{"formula": "Cu2ZnSnO4", "sg": "P-3m1, trigonal", "case": "at 8 GPa", "xc": "rigid-ion Morse (force field)", "mean atomic volume [Å^3/atom]": 12.4}
{"formula": "NiAuIn", "sg": "P6_3/mmc, hexagonal", "xc": "DFT-r2SCAN", "density of states N(E) averaged over approximately EF ± 0.2 eV [states/eV per atom]": 0.541}
{"formula": "ZrPtS4", "sg": "P2/c, monoclinic", "case": "at 1 GPa", "xc": "HSE06@PBE", "calculated minimum direct band gap [eV]": 1.409}
{"formula": "Mg2AsBr", "sg": "R3m", "case": "at 6 GPa", "xc": "vdW-DF-cx", "remark": "without LO-TO splitting", "maximum zone-center phonon frequency (no LO-TO splitting) [cm-1]": 365}
{"formula": "Fe2Co3Ni3", "sg": "P4mm", "case": "+3% biaxial strain in the (001) plane", "xc": "DFT-PBEsol", "remark": "doubtful", "elastic strain energy [meV per atom]": 14.29}
{"formula": "RbMgHBr2", "sg": "Pmmm, orthorhombic", "xc": "DFT-PBEsol", "theoretical density [g/cm^3]": 3.754, "average nearest-neighbor distance [Å]": 2.557, "unit-cell parameter a [Å]": 3.857, "unit cell dimension b [Å]": 4.017, "unit cell dimension c [Å]": 7.726, "mean bond length between the Rb site and its 8 nearest neighbours [Å]": 3.413}
{"formula": "InGa5P6", "sg": "Cm, monoclinic", "case": "-1.5% biaxial strain in the (001) plane", "xc": "DFT-PBE", "remark": "without LO-TO splitting", "maximum zone-center phonon frequency (no LO-TO splitting) [cm-1]": 375}
{"formula": "cubic SrVO3", "sg": "Pm-3m, cubic", "case": "-1% biaxial strain in the (110) plane", "xc": "DFT-PBE", "theoretical density [g/cm^3]": 5.409, "average nearest-neighbor distance [Å]": 2.082, "shortest O–X distance (X in the first shell) [Å]": 1.917, "first-shell O bond distance (max.) [Å]": 1.933, "perpendicular strain ε⊥ along the (110) normal [%]": 0.654}
{"formula": "PtCu5", "sg": "C2/m, monoclinic", "case": "+1% uniaxial strain along [001]", "xc": "DFT-r2SCAN", "mean atomic volume [Å^3/atom]": 12.3}
{"formula": "Y2GaAlN4", "sg": "P2/m", "xc": "DFT-PBEsol", "mean bond length between the Ga site and its 6 nearest neighbours [Å]": 2.205}
{"formula": "Sr2BiTaO6", "sg": "I4/m, tetragonal", "xc": "DFT (LDA)", "mean atomic volume [Å^3/atom]": 14.3}
{"formula": "zincblende Si0.5Ge0.5", "sg": "F-43m, cubic", "xc": "DFT-r2SCAN", "calculated minimum direct band gap [eV]": 2.081}
{"formula": "ScPb2BiS6", "sg": "Fm-3m, cubic", "xc": "PET-MAD-S 1.6 (machine-learned potential)", "mean atomic volume [Å^3/atom]": 25.6}
{"formula": "orthorhombic tridymite (SiO2)", "sg": "C2221", "case": "+3% uniaxial strain along [010], other dimensions held", "xc": "non-SCC DFTB (tight binding)", "elastic strain energy [meV per atom]": 3.713, "applied uniaxial stress (σ > 0 for tension) [GPa]": 2.933}
{"formula": "LiTaTeO6", "sg": "Imma", "case": "on the lattice of LiBiTeO6", "xc": "DFT-r2SCAN", "average nearest-neighbor distance [Å]": 2.009, "mean bond length between the Ta site and its 6 nearest neighbours [Å]": 1.981}
{"formula": "tetragonal Pt2Si", "case": "+3.6% uniaxial strain along [100]", "xc": "CHGNet 0.3.0 (machine-learned potential)", "lowest optical phonon frequency at Γ (imaginary shown as negative) [cm-1]": 67.22}
{"formula": "antifluorite K2O", "sg": "Fm-3m", "xc": "DFT-PBEsol", "G_VRH [GPa]": 14.19, "E_VRH [GPa]": 36.98, "stiffness matrix element C11 [GPa]": 67.50, "stiffness matrix element C12 [GPa]": 13.07, "stiffness matrix element C44 [GPa]": 8.89}
{"formula": "HfTiFe2H2", "sg": "Amm2", "xc": "DFT-PBE", "theoretical density [g/cm^3]": 9.059, "average nearest-neighbor distance [Å]": 1.870, "unit-cell parameter a [Å]": 4.193, "unit cell dimension b [Å]": 2.987, "unit cell dimension c [Å]": 9.952, "mean bond length between the Hf site and its 2 nearest neighbours [Å]": 2.118}
{"formula": "NbP", "sg": "Fm-3m, cubic", "xc": "DFT-r2SCAN", "density of states N(E) averaged over approximately EF ± 0.2 eV [states/eV per atom]": 0.761}
{"formula": "ordered Ge0.375Si0.625", "sg": "Cmm2, orthorhombic", "xc": "GFN1-xTB (tight binding)", "remark": "without LO-TO splitting", "maximum zone-center phonon frequency (no LO-TO splitting) [cm-1]": 435}
{"formula": "ordered Cs0.5Rb0.5Cl", "sg": "P-3m1, trigonal", "xc": "MACE-MPA-0 (machine-learned potential)", "mean atomic volume [Å^3/atom]": 40.0}
{"formula": "ordered In0.375Ga0.25Al0.375P", "sg": "Cm, monoclinic", "case": "-0.75% biaxial strain in the (001) plane", "xc": "PET-MAD-S 1.6 (machine-learned potential)", "mean atomic volume [Å^3/atom]": 22.1}
{"formula": "fcc Co", "xc": "optB88-vdW", "calculated band-gap energy [eV]": 0.00, "lab value": "band gap 0 eV (A1, metallic, no gap)"}
{"formula": "Co4AlSi", "sg": "P-6m2, hexagonal", "xc": "LDA (VWN)", "magnetization M [μB/atom]": 0.00}
{"formula": "HfTaNi6", "sg": "P-6m2, hexagonal", "case": "-1% biaxial strain in the (11-20) plane", "xc": "MACE-MPA-0 (machine-learned potential)", "elastic strain energy [meV per atom]": 2.703, "mean in-plane stress (negative in compression) [GPa]": -3.422}
{"formula": "FePtNi2", "sg": "Pmma, orthorhombic", "case": "-2.4% uniaxial strain along [100]", "xc": "DFT-PBEsol", "mean atomic volume [Å^3/atom]": 11.8}
{"formula": "InBNAs", "sg": "P3m1, trigonal", "xc": "MS2", "density of states N(E) averaged over approximately EF ± 0.2 eV [states/eV per atom]": 0.269}
{"formula": "rocksalt SrO", "case": "at 8 GPa", "xc": "DFT-r2SCAN", "mean atomic volume [Å^3/atom]": 16.1, "lab value": "SrO (Fm-3m) at ambient pressure: volume 17.19 Å³/atom (298 K, diffraction)"}
{"formula": "KBiZr2O6", "sg": "P4/mmm, tetragonal", "xc": "DFT-PBE", "remark": "doubtful", "harmonic mean of the directional hole effective masses [m_0]": 1.742}
{"formula": "BaPbZr2O6", "sg": "Pmm2, orthorhombic", "xc": "DFT-PBE", "remark": "doubtful", "harmonic mean of the directional hole effective masses [m_0]": 1.741}
{"formula": "Na4BaN2", "sg": "I4_1/amd, tetragonal", "xc": "DFT-PBE", "unit-cell parameter a [Å]": 4.572, "unit cell dimension c [Å]": 29.99, "theoretical density [g/cm^3]": 2.726, "average nearest-neighbor distance [Å]": 2.467, "shortest Na–X distance (X in the first shell) [Å]": 2.287, "first-shell Na bond distance (max.) [Å]": 2.646}
{"formula": "MnFe2Pd3Ni6", "sg": "Pmm2, orthorhombic", "xc": "PET-OMat-S (machine-learned potential)", "formation energy from the elements [eV atom⁻¹]": -0.09}